We ran WC on AlZnCa [F-43m, no. 216] and found that its cell volume per atom is 23.1 Å3/atom.
When K2RbP [Fm-3m, no. 225] is calculated with AFQMC, the cell volume per atom is 31.4 Å3/atom.
We ran DFT-LDA on V2Mg2O7 [C2/m, no. 12] and found that its cell volume per atom is 11.8 Å3/atom. Measurements on V2Mg2O7 (P-1) find a volume of 12.13 Å³/atom (diffraction).
We ran DFT-LDA on rock-salt SnTe [Fm-3m, no. 225] and found that its cell volume per atom is 30.3 Å3/atom. In the lab, SnTe (Fm-3m) shows a volume of 31.45 Å³/atom (diffraction).
We ran DFT-LDA on hexagonal-diamond Ge and found that its cell volume per atom is 22.2 Å3/atom. As measured, Ge (Fd-3m) has a volume of 22.64 Å³/atom (298 K, diffraction).
We ran WC on Hf2MoIn [P4/mmm] (at 4 GPa) and found that its cell volume per atom is 19.0 Å3/atom.
We ran DFT (r2SCAN) on SrClBr [R-3m, no. 166] (under biaxial strain of +1% in the (11-20) plane) and found that its cell volume per atom is 31.5 Å3/atom.
When HfZrC [Pmn21] is calculated with HSE03, the cell volume per atom is 16.7 Å3/atom.